First-principles data

* Sn7GeAs8Se8 [P2], at 4 GPa: r2SCAN+rVV10 theoretical energy gap 1.1 eV
* CrB-type yttrium monosilicide: HSE06 lowest Γ-point phonon frequency excluding acoustic modes (imaginary reported as negative) 154.7 cm⁻¹
* tetragonal CuAg2GeS4 [I-4, tetragonal]: SevenNet-l3i5 (machine-learned potential) bulk modulus K 59 GPa
* monoclinic ZrHfS2Te2 [Cm, monoclinic]: HISS theoretical lowest direct band-gap energy E_dir 0.949 eV
* ZrTi2SSe5 [P3m1]: MS-PBEl density of electronic states g(E) within roughly 0.2 eV on either side of the Fermi level 0.135 states/eV per atom
* cristobalite-type BAsO4 [I-4], +2.4% biaxial strain in the (110) plane, other dimensions held: G0W0+BSE binding energy of the lowest Q = 0 exciton 1.847 eV, E_opt (first bright exciton) 6.450 eV, index of refraction n at a wavelength of 589 nm accounting for electron-hole attraction 1.688 [expt.: unstrained BAsO4 (tetragonal, I-4): refractive index 1.68 (at 589 nm)]
* hexagonal gallium phosphide, biaxially strained by +3% in the (11-20) plane, cell otherwise fixed: LDA theoretical lowest direct band-gap energy E_dir 1.101 eV [expt.: GaP (P63mc): band gap 2.19 eV (nanostructure, film, 10 K, photoluminescence excitation)]
* trigonal PbNaCsF6 [P312, trigonal]: PBEsol heat of formation -2.4 eV atom⁻¹